Calculated properties

Q: What does HSE give for Cu2GaAlO4 [Pmma]?
A: The calculated band gap is 2.97 eV.
Experimentally, CuAl0.5Ga0.5O2 (alloy, R-3m) has a band gap of 2.84 eV (optical absorption).

Q: What does r²SCAN give for ZrTe2Cl2 [C2/m]?
A: The mean density of states in a window of roughly ±0.4 eV centred on E_F is 0.170 states/eV per atom.

Q: What does r²SCAN+D3(BJ) give for TlAlSSe [Pm]?
A: The V/N is 26.4 Å3/atom.

Task: estimate the r²SCAN+rVV10 result for W3S2Se4 [P3m1] (lattice parameters set to Pt3S2Se4 values) (remark: without LO-TO splitting).
Answer: maximum zone-center phonon frequency (no LO-TO splitting) 311 1/cm

Q: What does r²SCAN give for Ru3PtAl4 [Pmmm]?
A: The D_calc is 9.370 g/cm³, the ⟨d_NN⟩ is 2.559 Å, the unit-cell parameter a is 3.038 Å, the b is 4.199 Å, the c-axis length is 8.421 Å and the ⟨d⟩ from the Pt site to its 14 NNs is 2.774 Å.

Task: estimate the r²SCAN result for Ti3Ni2Zn3 [P-62m].
Answer: mean density of states in a window of roughly ±0.2 eV centred on E_F 0.738 states/eV per atom

Q: What does LDA give for MgHfO3 [R3c]?
A: The ΔE_f is -3.57 eV/atom.

Task: estimate the LDA result for Mg3BeP2N6 [P1].
Answer: m_e* 0.57 m_0